Calculated properties

PBEsol gives FePt (R3̄m, rhombohedral) ((0001) in-plane biaxial strain of -2%) (remark: not the ground state) a strain perpendicular to the (0001) plane of 1.145 %.
GW (G₀W₀@LDA) gives NaCl-type strontium telluride a calculated E_g^dir of 3.679 eV. In the lab, SrTe (Fm-3m) shows a smallest direct gap of 3.6 eV (optical spectroscopy).
revPBE gives a freestanding sheet of BiNbS₂Se₂ (strained +3% along both in-plane axes) (remark: doubtful) a conduction band minimum below the vacuum level of 4.97 eV.
rev-vdW-DF2 predicts that ordered GeS₀.₁₂₅Se₀.₈₇₅ (Cm, monoclinic) ((001) in-plane biaxial strain of +0.8%) has a longest center-to-vertex distance in the S coordination polyhedron of 2.490 Å and a strain perpendicular to the (001) plane of -0.357 %.
LDA gives AlInPt (F4̄3m, cubic) (remark: without LO-TO splitting) a highest Γ-point phonon frequency of 228 1/cm.
HSE06@PBE gives BaAl2ZrO6 (R32) (at 4 GPa) a calculated bandgap of 4.99 eV.
PBE+D3(BJ) gives Cu₂I₆LiSb (P4/m, tetragonal) a volume per atom of 34.8 A^3/atom.
r²SCAN predicts that ordered Ge₀.₀₆₂₅Si₀.₉₃₇₅ (Amm2, orthorhombic) ((010) in-plane biaxial strain of +1%) has a longest center-to-vertex distance in the Ge coordination polyhedron of 2.411 Å and a strain perpendicular to the (010) plane of -0.446 %.
r²SCAN gives AuZn (Fd3̄m, cubic) (lattice fixed to that of LiZn) a density of states N(E) averaged over approximately E_F ± 0.2 eV of 0.212 states/eV per atom and a mean magnitude of the group velocity on the Fermi surface of 15.62 10⁵ m/s.
PBE predicts that ordered Sn₀.₂₅Si₀.₂₅Ge₀.₅ (I4̄2d, tetragonal) ((001) in-plane biaxial strain of -2%) has a volume per atom of 25.1 A^3/atom.
LDA predicts that V5SnN6 (C2/m) (remark: doubtful: it includes the strain energy of another functional's geometry) has a ΔH_f of -1.11 eV atom⁻¹.
PET-OMAD-S (machine-learned potential) gives Nb₂P₃Ta (Fdd2, orthorhombic) ((001) in-plane biaxial strain of +0.75%) a strain energy per atom of 1.796 meV/atom and a mean in-plane stress σ_∥ (positive = tensile) of 2.494 GPa.
PBEsol gives perovskite NO₂SrTa ((001) in-plane biaxial strain of +1.2%) a hole effective mass m_h* harmonically averaged over directions of 0.362 m_0, a strain energy per atom of 3.870 meV/atom and a mean in-plane stress σ_∥ (positive = tensile) of 4.218 GPa.
PBE predicts that alpha-gallium fluoride (lattice fixed to that of AlF₃) has a static relative permittivity of 6.7.
PBEsol predicts that AgInPBr (I212121) (at 2 GPa) has a volume per atom of 26.3 A^3/atom.
MACE-MPA-0 (machine-learned potential) gives Ge₇Si₄Sn (Cm, monoclinic) a volume per atom of 23.3 A^3/atom.